{"compound": "FeB-type hafnium monosilicide", "method": "r²SCAN", "volume [Å³/atom]": 16.9, "experiment": "volume 16.97 Å³/atom (diffraction)"}